According to r2SCAN+D3(BJ), Sn3Se4S2 in P-1 has a V/N of 25.2 Å^3/atom.

When SiO2 (P3221) is measured, the volume is 12.57 Å³/atom (diffraction). At the DFT (r2SCAN) level, SiO2 in I41/amd shows a V/N of 8.5 Å^3/atom.

According to PBE+D3(BJ), InNbP2Br2 in Pm has a V/N of 24.7 Å^3/atom.

According to vdW-DF-C09, PbGeSi in C2 has a V/N of 27.4 Å^3/atom.

According to DFT-PBEsol, SnGeSi4 in No. 44 has a V/N of 22.5 Å^3/atom.

Experiment gives CaSb2O6 (P-31m) a volume of 13.27 Å³/atom (294 K, diffraction). At the DFT-PBEsol level, PbSb2O6-type CaSb2O6 in No. 162 shows a V/N of 13.3 Å^3/atom.

As measured, ThTi2O6 (C2/m) has a volume of 12.86 Å³/atom (diffraction). At the DFT (r2SCAN) level, brannerite-type ThTi2O6 shows a V/N of 12.9 Å^3/atom.

According to DFT-PBEsol, HfRuB in P-62m has a V/N of 12.7 Å^3/atom.

According to DFT-PBEsol, Ta2Nb3Mo in No. 164 has a V/N of 17.1 Å^3/atom.

As measured, Sn (Fd-3m) has a volume of 34.19 Å³/atom (diffraction). At the DFT-PBE level, α-Sn in Fd-3m shows a V/N of 36.7 Å^3/atom.

At the PET-MAD-S 1.6 (machine-learned potential) level, Cd6S5Te in P1 shows a V/N of 26.8 Å^3/atom.

In experiments on Sr2CrO4 (Pna21), the volume is 14.80 Å³/atom (diffraction). According to DFT (r2SCAN), alpha-Sr2CrO4 in No. 139 has a V/N of 12.9 Å^3/atom.

At the DFT-PBE level, CaMg in No. 65 shows a V/N of 31.4 Å^3/atom.

According to PBE+D3(BJ), Ba2SrPbF4Cl2I2 in No. 6 has a V/N of 25.3 Å^3/atom.

At the DFT-PBE level, ordered CoGe0.5Si0.5 in No. 4 shows a V/N of 11.7 Å^3/atom.

According to PBE+U, Ba2ZrTiO6 in No. 99 has a V/N of 14.3 Å^3/atom.

As measured, BeCl2 (Ibam) has a volume of 22.58 Å³/atom (diffraction). According to r2SCAN+D3(BJ), BeCl2 in No. 164 has a V/N of 17.2 Å^3/atom.

In the lab, KNaSe (Pnma) shows a volume of 28.00 Å³/atom (diffraction). According to PBEsol+D3, KNaSe in No. 216 has a V/N of 31.0 Å^3/atom.

At the DFT-PBEsol level, MgCdZn2O4 in No. 38 shows a V/N of 13.5 Å^3/atom.

At the SevenNet-0 (machine-learned potential) level, Mg3Hg2S2Te3 in Cm shows a V/N of 30.8 Å^3/atom.

According to PBE+D3(BJ), Zn2PBr in R3m has a V/N of 23.3 Å^3/atom.

At the SevenNet-0 (machine-learned potential) level, TiVO4 in No. 7 shows a V/N of 10.6 Å^3/atom.

At the DFT-PBE level, PtAu in P4/mmm shows a V/N of 16.7 Å^3/atom.

In the lab, SrS (Fm-3m) shows a volume of 27.14 Å³/atom (diffraction). At the DFT-PBEsol level, B1 SrS shows a V/N of 26.7 Å^3/atom.

According to DFT-PBE, ZrRuNiSi2 in No. 22 has a V/N of 14.7 Å^3/atom.

According to PBE+D3(BJ), Hf4ZrS10 in C2/m has a V/N of 21.6 Å^3/atom.

At the DFT (LDA) level, ScIn2GaO6 in No. 146 shows a V/N of 11.4 Å^3/atom.

Experiment gives CoSi2 (Fm-3m) a volume of 12.87 Å³/atom (diffraction). According to DFT-PBEsol, fluorite-type CoSi2 in Fm-3m has a V/N of 12.5 Å^3/atom.

Measurements on LiAlO2 (P41212) find a volume of 10.43 Å³/atom (345 K, diffraction). According to MACE-MPA-0 (machine-learned potential), α-LiAlO2 has a V/N of 8.3 Å^3/atom.

At the DFT-PBE level, TiMoCN in No. 156 shows a V/N of 10.2 Å^3/atom.

At the PBEsol+D3 level, Ga6AsP4N in No. 1 shows a V/N of 18.8 Å^3/atom.

Measurements on Na2Te (Fm-3m) find a volume of 32.42 Å³/atom (diffraction). At the SCAN level, Na2Te in No. 139 shows a V/N of 32.1 Å^3/atom.